First-principles data

Compound  Space group  System  Method  Remark  Result  experiment
Ba1 F2  Fm-3m  same cell size and shape as SrF2  PET-OMat-S (machine-learned potential)  -  lowest optical-branch frequency at the BZ center (negative for an imaginary mode) 276.9 1/cm  -
PtAuCu2Zn4  Pmmm  on the lattice of CoAuCu2Zn4  PBE  -  near-Fermi-level density of states (DOS, window half-width ≈ 0.2 eV) 0.271 states/eV per atom  -
Nb2 O10 Ta1 V1  Pm  -  PET-OMAD-S+D3(BJ) (machine-learned potential)  without LO-TO splitting  highest optical phonon frequency at Γ 1046 1/cm  -
Be1 Li1 P1  P4/nmm  (001) biaxial strain, ε = +0.5%  HSE06  -  computed electronic band gap 1.86 eV  -
Co2 Cu1  P-3m1  -  EAM (force field)  -  average volume per atom 11.4 Å^3/atom  -
Al4 C5 Hf1 Zr1  R3m  (0001) biaxial strain, ε = +1%  r2SCAN  -  lattice strain perpendicular to the (0001) planes -0.389 %  -
N4 Sc1 Sn3  Pm-3m  -  MACE-MPA-0 (machine-learned potential)  -  lowest optical-branch frequency at the BZ center (negative for an imaginary mode) -173.8 1/cm  -
Li5 O1 Sb1  F-43m  -  r2SCAN  -  computed electronic band gap 1.37 eV  -
Al1 N2 Sc1  P4/mmm  pressure: 6 GPa  PBEsol  -  computed electronic band gap 0.54 eV  -
Co1 Rh1  P-6m2  -  PBE  -  average Fermi velocity 3.521 10⁵ m/s; spin polarisation near the Fermi level -19.60 %; arithmetic mean of the Voigt and Reuss shear moduli 111.9 GPa; Young's modulus (Voigt–Reuss–Hill average) 286.4 GPa; elastic stiffness constant C11 385.9 GPa; elastic stiffness constant C12 145.8 GPa  -
Cd1 Mo1 O6 Se1  -  2D sheet, both in-plane lattice constants changed by -1.5%  rSCAN  -  EA 5.18 eV  -
O2 Ti1  P3121  -  GFN1-xTB (tight binding)  -  computed Eg^dir 3.199 eV  O2 Ti1 (anatase, I41/amd): smallest direct gap = 3.98 eV (experiment quoted from earlier work)
Al2 Mo3 Nb3  R32  (0001) biaxial strain, ε = +2%  revPBE  -  average volume per atom 16.9 Å^3/atom  -
Ge3 O8 Si1  C2  (001) biaxial strain, ε = +1%  GLLB-SC  -  electron band mass 0.57 m0  -
KCuH3  Pm-3m  on the lattice of KCrH3  LDA  without LO-TO splitting  highest optical phonon frequency at Γ 937 1/cm  -
Mo3 S4 Se4 W1  P3m1  under uniaxial strain of -3% in the [11-20] direction  PBE+D3(BJ)  -  E_strained − E_unstrained 11.52 meV per atom; applied uniaxial stress (σ > 0 for tension) -6.808 GPa  -
Ge1 Si11  P3m1  -  SevenNet-l3i5 (machine-learned potential)  -  average volume per atom 20.7 Å^3/atom  -
In1 O6 Pb2 Sb1  P4/mmm  -  MACE-MPA-0 (machine-learned potential)  -  average volume per atom 14.4 Å^3/atom  -
La1 Nb1 O6 Pb2  Pmm2  -  MACE-MPA-0 (machine-learned potential)  -  lowest optical-branch frequency at the BZ center (negative for an imaginary mode) -111.2 1/cm  -
Hf5 N6 Ti1  C2/m  -  r2SCAN  -  D_calc 12.63 g/cc; ⟨dNN⟩ 2.231 Å; a-axis lattice constant 5.482 Å; cell parameter along the b axis 9.508 Å; cell length c 5.479 Å; interaxial angle β in the conventional cell 109.4 deg  -
Pb1 Si6 Sn1  R3m  -  LDA  -  elastic stiffness constant C44 36.73 GPa; Poisson's ratio from the Hill-averaged bulk and shear moduli 0.265; polycrystalline P-wave velocity 5.386 km s⁻¹; S-wave velocity of the polycrystalline material 3.046 km s⁻¹; θD^el 352.8 K  -
cubic CsSnBr3  Pm-3m  +2% uniaxial strain along [110]  GLLB-SC  -  hole effective mass (harmonic mean over directions) 0.110 m0  -
Se1 Te3 W2  P3m1  pressure: 3 GPa  HSE06@PBE  -  computed electronic band gap 0.88 eV  -
Mo1 N2 W1  Pmm2  -  PBEsol  -  average volume per atom 10.0 Å^3/atom  -
Al3 N4 Y1  Pm-3m  -  SevenNet-0+D3(BJ) (machine-learned potential)  -  average volume per atom 10.6 Å^3/atom  -
Ge5 Si1  P-3m1  (0001) biaxial strain, ε = -1%  PET-OMAD-S (machine-learned potential)  -  lowest optical-branch frequency at the BZ center (negative for an imaginary mode) 39.49 1/cm  -
Mg1 Pb1 S1 Se1  Pmm2  -  PBE  -  computed Eg^dir 0.464 eV  -
Ba2 O6 Sn1 Ti1  P4/mmm  under uniaxial strain of +3% in the [110] direction  r2SCAN  -  average volume per atom 13.7 Å^3/atom  -
Bi2 S1 Te2  -  2D sheet, uniaxial strain of +1.2% parallel to the shortest primitive vector  HSE06  -  EA 4.53 eV  -
Au5Cu3Sn8  P2/m  +2% uniaxial strain along [001], other dimensions held  PET-MAD-S 1.6 (machine-learned potential)  -  E_strained − E_unstrained 3.817 meV per atom; applied uniaxial stress (σ > 0 for tension) 2.729 GPa  -
graphite (C)  P63/mmc  -  r²SCAN+rVV10  -  average volume per atom 8.7 Å^3/atom  volume = 8.82 Å³/atom (diffraction)
In1 N5 Y4  R-3m  -  PBEsol  without LO-TO splitting  highest optical phonon frequency at Γ 562 1/cm  -